Computed values

crystal	space group	system	expt.	theory	remark	result
Cd3Mn2Te5 (cadmium manganese telluride)	No. 166	+2.25% uniaxial strain along [11-20]	-	GGA-PBEsol	not the ground state	density of states within about 0.2 eV of the Fermi level 0.407 states/eV per atom; spin polarisation near the Fermi level 11.99 %; largest spin moment on one atom 4.098 μB; energy relative to the unstrained cell 2.488 meV/atom; uniaxial stress, positive in tension 1.406 GPa
AgGaSSe	No. 24	-	-	WC	-	hole mass (harmonic mean over directions) 0.258 m_e
ordered Ga0.6Al0.4As0.8Sb0.2	No. 160	+0.8% biaxial strain in the (0001) plane	-	SevenNet-l3i5 (machine-learned potential)	-	volume 25.1 Å³ per atom
vanadium disulfide	-	ultrathin sheet, on the lattice of VSe2	-	DFT-LDA	-	magnetic moment 0.05 μB per atom
SrRuS3 (strontium ruthenium sulfide)	No. 221	-	-	SevenNet-l3i5 (machine-learned potential)	without LO-TO splitting	highest zone-center phonon 258 cm⁻¹
Mo2NbS3Se3	No. 156	-	-	GFN1-xTB (tight binding)	-	density of states within about 0.2 eV of the Fermi level 0.569 states/eV per atom
GeN4Si2	No. 6	-3% uniaxial strain along [100]	-	HSE06@PBE	-	calculated band gap 5.15 eV
rutile titanium dioxide	No. 136	-	-	GGA-PBEsol	-	energy relative to the P6422 structure -106.2 meV/atom
ordered AuCl0.5Br0.5	No. 156	-	-	GGA-PBE	-	volume 28.0 Å³ per atom
yttrium chromite	No. 167	-	-	B3LYP	-	calculated band gap 4.42 eV
SSeTi	-	ultrathin sheet	-	DFT-LDA	doubtful	electron affinity 6.05 eV
Sr2LaNbO6 (strontium lanthanum niobium oxide)	No. 38	-	-	DFT-LDA	-	volume 16.7 Å³ per atom
rock-salt TiN	Fm-3m	-	-	GGA-PBEsol	without LO-TO splitting	highest zone-center phonon 535 cm⁻¹
In2Ga2P3Sb	Cmm2	-	-	PBE+D3(BJ)	doubtful: it includes the strain energy of another functional's geometry	formation energy -0.18 eV per atom
hafnium oxysulfide	No. 198	+1.5% biaxial strain in the (001) plane	-	PBE0@PBE	-	calculated band gap 4.69 eV
O5SbTa	No. 6	-	-	MACE-MPA-0+D3(BJ) (machine-learned potential)	doubtful; without LO-TO splitting	highest zone-center phonon 874 cm⁻¹
Ge2SeTe	R-3m	at 1.5 GPa	-	GGA-PBE	-	calculated band gap 0.23 eV
hcp lithium metal	-	+1.2% biaxial strain in the (11-20) plane	-	GGA-PBEsol	-	strain normal to the (11-20) plane -0.910 %
Na2PO8F	P3	-	-	WC	-	formation energy -0.74 eV per atom
Sn2Ge2S7Se	P3m1	at 8 GPa	-	PBE+D3(BJ)	-	lattice constant a 3.485 Å; lattice constant c 20.95 Å; density 5.171 g/cm³; mean distance to the nearest neighbour 2.476 Å; shortest distance from Sn to its first shell of neighbours 2.516 Å; longest distance from Sn to its first shell of neighbours 2.621 Å
Cr3AlN (chromium aluminum nitride)	No. 221	-	-	GGA-PBE	-	calculated band gap 0.00 eV
cubic CaO6Sr2W	-	at 6 GPa	CaO6Sr2W (double perovskite, P21/c) at ambient pressure: band gap 3.51 eV (powder, optical gap quoted from earlier work)	vdW-DF-cx	-	calculated smallest direct gap 2.869 eV
fluorite-type nickel disilicide	-	-	-	DFT-LDA	-	density of states within about 0.2 eV of the Fermi level 0.287 states/eV per atom; mean Fermi velocity 6.770 10⁵ m/s; shear modulus (Hill average) 56.12 GPa; Young's modulus (Hill average) 150.8 GPa; elastic constant C11 205.5 GPa; elastic constant C12 138.1 GPa
ordered Mg0.5Zn0.5	No. 187	+1.5% biaxial strain in the (0001) plane	-	r²SCAN	-	volume 18.4 Å³ per atom